PET-OMat-S (machine-learned potential) gives monoclinic TiWO5 in Pm a lowest optical phonon at the zone centre (negative if imaginary) of -367.0 cm⁻¹.
PBE+D3(BJ) predicts that rhombohedral BiSb3Te6 in R3m (+1% uniaxial strain parallel to [1-100]) has a mean transverse strain of -0.343 %.
PBEsol predicts that h-magnesium oxide has a formation energy of -2.76 eV/atom. Measurements on MgO (Fm-3m) find a formation enthalpy of -601.7 kJ/mol (298 K, Kubaschewski thermochemical tables).
CHGNet 0.3.0 (machine-learned potential) predicts that bcc nickel has a volume of 10.8 Å³/atom. Measurements on Ni (Fm-3m) find a volume of 10.94 Å³/atom (diffraction).
PBE predicts that rock-salt NaBr in Fm-3m (at 6 GPa) has a static dielectric constant of 5.0. Measurements on NaBr (Fm-3m) at ambient pressure find a static permittivity of 6.44 (298 K, at 1.6 kHz).
LDA predicts that hexagonal Ba4Nb2O9 in P6_3/m (biaxial ε∥ = +2.4%, (0001) plane) has a calculated band gap of 3.54 eV.
PBEsol gives triclinic AuIn2Sb2 in P-1 (biaxial ε∥ = -0.75%, (001) plane) a lattice constant a of 6.452 Å, a lattice constant b of 6.506 Å, a lattice constant c of 6.636 Å, a density of 9.143 g/cm³, a mean distance to the nearest neighbour of 2.852 Å and a shortest distance from In to its first shell of neighbours of 2.847 Å.
PBE predicts that orthorhombic In5GaN6 in Pmm2 (biaxial ε∥ = +4.5%, (001) plane) has a longest distance from N to its first shell of neighbours of 2.228 Å and a strain normal to the (001) plane of -6.028 %.
PBEsol predicts that Mn3Co4Ni in Amm2 has a density of states within about 0.2 eV of the Fermi level of 1.630 states/eV per atom.
HSE06 gives Hg5S3Se2 in I-4m2 (on the lattice of Cd5S3Se2) a calculated band gap of 0.19 eV.
PET-OMAD-S (machine-learned potential) predicts that MgGePSb in R3m (remark: without LO-TO splitting) has a highest zone-center phonon frequency of 347 cm-1.
PBEsol predicts that MgSnO2 in R-3m (on the lattice of MgZnO2) has a density of states within about 0.2 eV of the Fermi level of 0.153 states/eV per atom and a mean Fermi velocity of 3.442 10⁵ m/s.
PET-MAD-S 1.6 (machine-learned potential) gives tetragonal ordered PbS0.2Te0.8 in I4/mmm a formation energy of -0.53 eV/atom.
PBEsol predicts that orthorhombic Fe2CoPt in Cmmm (remark: doubtful) has a spin polarisation near the Fermi level of -56.24 %.
PBE gives rhombohedral MnPd in R-3m (remark: not the ground state) a net magnetic moment of 2.12 μB/atom.
r2SCAN+D3(BJ) gives hexagonal beryllium in P6_3/mmc (remark: doubtful: it includes the strain energy of another functional's geometry) an energy relative to the bcc structure of -99.25 meV/atom.
PBE gives tetragonal tungsten dioxide in P4_2/mnm (in the unit cell of HfO2) a density of states within about 0.2 eV of the Fermi level of 0.884 states/eV per atom.
vdW-DF-C09 predicts that monoclinic RhPt2Te6 in C2/m has a density of states within about 0.2 eV of the Fermi level of 0.256 states/eV per atom.
r2SCAN+D3(BJ)-ATM gives monoclinic Ag2InGaO4 in C2/m a formation energy of -1.32 eV/atom.
PET-MAD-S 1.6 (machine-learned potential) gives hexagonal YSc in P-6m2 (+2.4% biaxial strain parallel to (0001), zero out-of-plane strain) an energy relative to the unstrained cell of 10.94 meV/atom and a mean in-plane stress, positive in tension of 2.430 GPa.
PBEsol predicts that cubic rubidium hexafluoromanganate(IV) in Fm-3m (biaxial ε∥ = +1.6%, (111) plane) has a lattice constant a of 8.517 Å, a density of 3.656 g/cm³, a mean distance to the nearest neighbour of 2.082 Å, a shortest distance from Mn to its first shell of neighbours of 1.822 Å, a longest distance from Mn to its first shell of neighbours of 1.822 Å and a strain normal to the (111) plane of -1.333 %. As measured, unstrained Rb2MnF6 (cubic, Fm-3m) has a = 8.4 Å (form listed for 70-100 C, X-ray powder diffraction). As measured, unstrained Rb2MnF6 (cubic, K2PtCl6 type, Fm-3m) has a density of 3.7 g/cm³ (flotation).
PBEsol predicts that Ba4HfZrTi2O12 in I4/mmm (+1% biaxial strain in the (001) plane, other dimensions held) has a mean distance to the nearest neighbour of 2.192 Å, a shortest distance from Zr to its first shell of neighbours of 2.059 Å and a longest distance from Zr to its first shell of neighbours of 2.120 Å.
PBEsol gives tetragonal Rb4KNaAu2O2 in P4/mmm (biaxial ε∥ = -4.5%, (001) plane) a lattice constant a of 5.301 Å, a lattice constant c of 9.796 Å, a density of 5.006 g/cm³, a mean distance to the nearest neighbour of 2.723 Å, a shortest distance from K to its first shell of neighbours of 2.646 Å and a longest distance from K to its first shell of neighbours of 2.646 Å.
PBE predicts that cubic scandium nitride (biaxial ε∥ = -1%, (001) plane) has a volume of 11.4 Å³/atom. In experiments on unstrained ScN (Fm-3m), the volume is 10.94 Å³/atom (diffraction).
LDA predicts that orthorhombic NbMo in Cmmm has a volume of 15.9 Å³/atom.
PBEsol gives hexagonal TiMn2 in P6_3/mmc (biaxial ε∥ = -1.5%, (0001) plane) a density of states within about 0.4 eV of the Fermi level of 1.258 states/eV per atom, an energy relative to the unstrained cell of 7.052 meV/atom and a mean in-plane stress, positive in tension of -6.080 GPa.
rSCAN gives SrAl2Se4 in Cccm (remark: doubtful) a hole mass (harmonic mean over directions) of 0.728 m_e.
r2SCAN predicts that CuAu-I ordered In0.5Ga0.5As in P-4m2 has a bulk modulus of 65 GPa.
HSE06@PBE gives orthorhombic CaMgF4 in Cmmm (ε = +3.6% along [100], all other strain components zero) a calculated band gap of 8.69 eV.
CHGNet 0.3.0 (machine-learned potential) gives rhombohedral ordered In0.2Ga0.8P in R3m a volume of 21.7 Å³/atom.
spline MEAM (force field) gives open-framework silicon (Si24) in Cmcm a volume of 21.0 Å³/atom. As measured, Si (Fd-3m) has a volume of 20.02 Å³/atom (diffraction).
r2SCAN predicts that rhombohedral PbSc2TiO6 in R32 (under an applied pressure of 9 GPa) has a change in volume of -6.225 %.